First-principles data

crystal	symmetry	case	theory	remark	result	measured
AuCoPO$_4$	Cmcm	-	PBE+U	-	lattice constant a 5.498 Å; lattice constant b 8.870 Å; lattice constant c 6.771 Å	-
RhPtO$_4$	Pmmm	biaxially strained by -1.2% in the (001) plane	SevenNet-0 (machine-learned potential)	-	energy relative to the unstrained cell 5.512 meV/atom; mean in-plane stress, positive in tension -6.692 GPa	-
rock-salt CsBr	-	-	PBE+D4	-	volume 48.6 Å³/atom	-
alpha-CsSnI$_3$	-	-	WC	-	calculated smallest direct gap 0.333 eV	-
SrSnS$_3$	R3m	pressure: 2 GPa	GGA-PBE	-	change in volume -3.801 %	-
KNbSe$_3$	R3m	-	r²SCAN	-	hole mass (harmonic mean over directions) 0.517 m_e	-
rock-salt AgCl	-	-	GFN1-xTB (tight binding)	-	volume 21.7 Å³/atom	volume = 21.33 Å³/atom (diffraction)
TaWS$_4$	P$\bar{6}$m2	-	r2SCAN+rVV10	-	calculated band gap 0.00 eV	-
Pt$_4$Si$_3$Ge	Pm	biaxially strained by +1.5% in the (001) plane	r²SCAN	-	lattice constant a 5.754 Å; lattice constant b 3.678 Å; lattice constant c 5.931 Å; density 12.40 g/cm³; mean distance to the nearest neighbour 2.428 Å; shortest distance from Pt to its first shell of neighbours 2.404 Å	-
HgTe	P3$_2$21	-	r²SCAN	doubtful	lattice constant a 4.673 Å	-
SnF$_2$	Fm$\bar{3}$m	-	GGA-PBEsol	without LO-TO splitting	top optical phonon 233 cm-1	-
Hf$_3$NbN$_4$	C2/c	-	PET-MAD-S 1.6 (machine-learned potential)	-	transverse speed of sound in a polycrystal 3.225 km/s; elastic Debye temperature 473.3 K	-
Li$_4$Er$_4$Co$_7$Ni$_3$	R$\bar{3}$m	-	GGA-PBE	-	energy of formation -0.12 eV/atom	-
SrAl$_4$	I4/mmm	biaxially strained by +0.8% in the (100) plane	GGA-PBEsol	-	lattice constant c 11.29 Å; density 2.954 g/cm³; mean distance to the nearest neighbour 2.790 Å; shortest distance from Sr to its first shell of neighbours 3.383 Å; longest distance from Sr to its first shell of neighbours 3.604 Å; strain normal to the (100) plane -0.751 %	unstrained SrAl4 (I4/mmm): a = 4.45, c = 11.187 Å (single crystal, single-crystal X-ray diffraction), density = 2.948 g/cm³ (X-ray density)
VSnS$_4$	Cmmm	lattice parameters set to NbSnS$_4$ values	PW91	-	net moment 0.17 μB/atom	-
Al$_4$PAs$_3$	Cm	biaxially strained by -0.75% in the (001) plane	GGA-PBEsol	-	calculated smallest direct gap 1.680 eV	-
WSnGe$_2$O$_8$	P2/m	-	GGA-PBEsol	-	volume 10.7 Å³/atom	-
Rb$_3$NiF$_5$	P4/mbm	-	PBE+U	-	largest spin moment on one atom 1.780 μB	-
Sc$_3$InAl$_2$N$_6$	P3m1	pressure: 2 GPa	GGA-PBEsol	-	lowest optical phonon at the zone centre (negative if imaginary) 94.25 cm⁻¹	-
Ta2NbN3	Imm2	-0.75% uniaxial strain along [010]	GGA-PBEsol	-	density of states within about 0.4 eV of the Fermi level 0.086 states/eV per atom; energy relative to the unstrained cell 1.549 meV/atom; uniaxial stress, positive in tension -6.021 GPa	-
hexagonal La$_2$O$_3$	-	-	GW (G0W0@PBEsol)	-	calculated smallest direct gap 5.577 eV	La2O3 (C-form, Ia-3): optical gap = 5.6 eV (film, onset of strong absorption, UV absorption edge)
InAlAsSb	P3m1	-	PET-OMat-S (machine-learned potential)	-	elastic constant C44 21.77 GPa; Poisson's ratio (Hill average) 0.274; Vickers hardness (empirical estimate) 3.910 GPa; longitudinal speed of sound in a polycrystal 4.201 km/s; transverse speed of sound in a polycrystal 2.345 km/s; elastic Debye temperature 250.6 K	-
InGaAl2P4	Pm	Pm order with 46% unlike pairs	GGA-PBEsol	-	volume 21.5 Å³/atom	-
TaSb$_2$	C2/m	-	r²SCAN	-	volume 22.8 Å³/atom	-
Zn$_2$Al$_2$O$_5$	P6$_3$/mmc	pressure: 8 GPa	HSE	-	calculated band gap 4.05 eV	-
LaScO3	P21/m	-	MACE-MPA-0 (machine-learned potential)	-	shear modulus (Hill average) 43.82 GPa; Young's modulus (Hill average) 114.1 GPa; Poisson's ratio (Hill average) 0.302; longitudinal speed of sound in a polycrystal 5.710 km/s; transverse speed of sound in a polycrystal 3.043 km/s; elastic Debye temperature 399.4 K	-
Fe3Ni2	P4/mmm	-	WC	-	density of states within about 0.2 eV of the Fermi level 0.709 states/eV per atom; spin polarisation near the Fermi level -31.86 %; largest spin moment on one atom 2.633 μB	Fe0.6Ni0.4 (alloy, Fm-3m): ordered moment = 2.44 μB (polycrystal, for Fe, 298 K, disordered, neutron scattering)
Cd4SeTe3	Pmm2	-4.5% biaxial strain in the (100) plane	r²SCAN	-	mean electron mass 0.10 m_e	-
NaLaTi$_2$O$_6$	I$\bar{4}$2m	-	GGA-PBE	-	calculated band gap 2.07 eV	-
B19′ NiTi	-	biaxially strained by -3% in the (010) plane	r²SCAN	without LO-TO splitting	top optical phonon 273 cm-1	-
Sr2Zr2P3Cl3	Amm2	-	TPSS	-	calculated band gap 0.00 eV	-
calcite-type AlBO$_3$	-	-	MACE-MPA-0 (machine-learned potential)	-	elastic constant C44 94.83 GPa; Poisson's ratio (Hill average) 0.252; longitudinal speed of sound in a polycrystal 10.58 km/s; transverse speed of sound in a polycrystal 6.093 km/s; elastic Debye temperature 996.9 K	-